orthorhombic iridium monosilicide | r2SCAN | average volume per atom: 14.1 Å^3/atom; vs experiment: volume 13.99 Å³/atom (diffraction)
In3ScGa2N6 (#1) | PET-OMat-S (machine-learned potential) | average volume per atom: 14.3 Å^3/atom